DFT results

[WC] In6PAs5 [Cm, #8]: calculated bandgap energy = 0.00 eV
[MACE-MPA-0 (machine-learned potential)] ScAlO3 [R3c], at 4 GPa: volume = 9.8 A^3/atom; vs measured: ScAlO3 (Pnma) at ambient pressure: volume = 9.30 Å³/atom (diffraction)